CdNi (P-6m2) | LDA (remark: doubtful) | average volume per atom 14.3 A^3/atom [measured: CdNi (Fd-3m): volume = 15.39 Å³/atom (diffraction)]
CsO6Se2 (Fd-3m) | PBE | density of states N(E) averaged over approximately EF ± 0.4 eV 0.086 states/eV per atom | Voigt–Reuss–Hill shear modulus 81.47 GPa | Hill-averaged Young's modulus 195.7 GPa | single-crystal elastic constant C11 225.9 GPa | single-crystal elastic constant C12 50.72 GPa | single-crystal elastic constant C44 77.61 GPa
NaCl-type LaS | PBE | bulk modulus B 80 GPa [measured: bulk modulus = 83 GPa (fcc)]
BrClLiNa (R3m), uniaxial strain ε = -0.75% along [0001] | GW (G0W0@PBE) | calculated Eg 7.04 eV
TaNbO5 (I4mm), at 4 GPa | PBE | average volume per atom 18.7 A^3/atom
hcp Cu (P63/mmc), (11-20) biaxial strain, ε = +2.4% | GFN1-xTB (tight binding) | lowest optical phonon frequency at Γ (imaginary shown as negative) 56.19 1/cm
Co5Fe2Ni (P4/mmm), uniaxial strain ε = -2% along [001] | EAM (force field) | average volume per atom 11.2 A^3/atom
As3Ga2Sb (Imm2), cell parameters taken from Ga2AlAs3 | PBE | density of states N(E) averaged over approximately EF ± 0.2 eV 0.365 states/eV per atom
SiGe (P63/mmc) | LDA | lowest optical phonon frequency at Γ (imaginary shown as negative) 143.8 1/cm
Ca2STe (P-6m2) | PBEsol (remark: without LO-TO splitting) | top zone-centre optical mode 249 1/cm
CNbSiW (P4/mmm) | MS2 | density of states N(E) averaged over approximately EF ± 0.2 eV 0.588 states/eV per atom | average Fermi velocity 5.461 10⁵ m/s
In3Ni (P4/mmm) | PBE | lowest optical phonon frequency at Γ (imaginary shown as negative) -29.61 1/cm
Ga4Na (I4/mmm), -3.6% biaxial strain parallel to (001), zero out-of-plane strain | r2SCAN | density of states N(E) averaged over approximately EF ± 0.2 eV 0.162 states/eV per atom | strain energy per atom 22.72 meV atom⁻¹ | average in-plane stress (tensile positive) -5.330 GPa
NRu2S (Pmm2) | PBEsol | density of states N(E) averaged over approximately EF ± 0.2 eV 0.566 states/eV per atom | average Fermi velocity 3.478 10⁵ m/s
PbTi2SnO6 (P4/mmm), at 3 GPa | PBE | volumetric change -1.658 %
LaLuCO (R3m) | PBEsol | formation energy -1.60 eV/atom
CdCl2 (R-3m), +4.5% biaxial strain in the (0001) plane | PBE+D3(BJ) (remark: without LO-TO splitting) | top zone-centre optical mode 212 1/cm
Si4TiVZr2 (Pmmm) | PBE | density of states N(E) averaged over approximately EF ± 0.2 eV 0.549 states/eV per atom
F12PdPtRb4 (R-3m) | PBEsol | calculated smallest direct gap 1.498 eV
PSe3Sn (P21/c) | PBE | calculated density 4.714 g/cm3 | average nearest-neighbor distance 2.355 Å | cell parameter a 6.959 Å | unit cell dimension b 7.867 Å | unit cell dimension c 12.03 Å | interaxial angle β in the conventional cell 124.2 ° [measured: density = 5.056 g/cm³ (single crystal, calculated from X-ray cell), a = 6.808, b = 7.682, c = 11.667 Å (single crystal, 293 K, single-crystal X-ray diffraction, on the paper's own axes)]
Ag4CuNiSb2 (Pmm2) | PW91 (remark: doubtful: it includes the strain energy of another functional's geometry) | formation energy 0.09 eV/atom
PtS2Se2Ti (P3m1) | optB88-vdW (remark: doubtful: it includes the strain energy of another functional's geometry) | formation energy -0.91 eV/atom
Cs3F6Ni (P-1) | PBE+U | average volume per atom 21.5 A^3/atom
O3Y2 (R-3m) | PBE | formation energy -2.68 eV/atom [measured: O3Y2 (Ia-3): formation enthalpy = -1905.3 kJ/mol (298 K)]
cubic perovskite BaO3Ti | GW (G0W0@PBE) | calculated smallest direct gap 3.114 eV [measured: band gap = 3.41 eV (thermal gap from high-temperature equilibrium conductivity (above 600 C), conductivity minimum vs PO2)]
BaHfO6SrZr (Pmmm), [001] axis strained by +1%, remaining dimensions unchanged | PBEsol | average nearest-neighbor distance 2.244 Å | shortest O–neighbor distance in the first coordination shell 2.071 Å | distance from O to its farthest first-shell neighbor 2.089 Å
Mo3N4Nb (C2/m) | r2SCAN (remark: doubtful: it includes the strain energy of another functional's geometry) | formation energy -0.65 eV/atom
GaLiS2 (Pca21) | PBEsol | formation energy -0.95 eV/atom
Si6TaTiW (P2), uniaxial strain ε = -1.5% along [001] | PBEsol | density of states N(E) averaged over approximately EF ± 0.2 eV 0.343 states/eV per atom | strain energy per atom 3.785 meV atom⁻¹ | uniaxial normal stress (compression negative) -5.763 GPa
chalcopyrite AgInS2 (I-42d), (110) biaxial strain, ε = -1% | r2SCAN | average volume per atom 24.4 A^3/atom [measured: unstrained AgInS2 (I-42d): volume = 24.16 Å³/atom (diffraction)]
HfS6VZr (P3m1) | PBE+D3(BJ) | formation energy -1.38 eV/atom
Cl7Ga4 (R-3m) | HSE06@PBE | calculated smallest direct gap 4.076 eV